First-principles data

Experiment gives GdPdSn (Pnma) a volume of 22.08 Å³/atom (diffraction). When GdPdSn in Pnma, No. 62 is calculated with PBE+U, the V/N is 23 A^3/atom.
When BeGeCTe in I212121, No. 24 (-0.8% uniaxial strain along [100]) is calculated with r2SCAN meta-GGA, the V/N is 17 A^3/atom.
We ran GGA-PBE on PtAl5 in P4/mmm, No. 123 and found that its V/N is 16 A^3/atom.
When VMnB4 in Pmmm (-2.4% biaxial strain in the (100) plane) is calculated with MACE-MPA-0 (machine-learned potential), the V/N is 7 A^3/atom.
When NaPbAs in P4/nmm, No. 129 is calculated with PBE+D3(BJ), the V/N is 30 A^3/atom.
We ran r2SCAN meta-GGA on YInAlN3 in Imm2, No. 44 (at 4 GPa) and found that its V/N is 12 A^3/atom.
When ordered Hf0.5Zr0.5GeO4 in I-4, No. 82 (at 10 GPa) is calculated with PET-OMat-S (machine-learned potential), the V/N is 10 A^3/atom.
In the lab, unstrained BaFe2As2 (I4/mmm) shows a volume of 20.43 Å³/atom (293 K, diffraction). When Ba-122 (BaFe2As2) (-1.2% biaxial strain in the (001) plane) is calculated with MACE-MPA-0 (machine-learned potential), the V/N is 19 A^3/atom.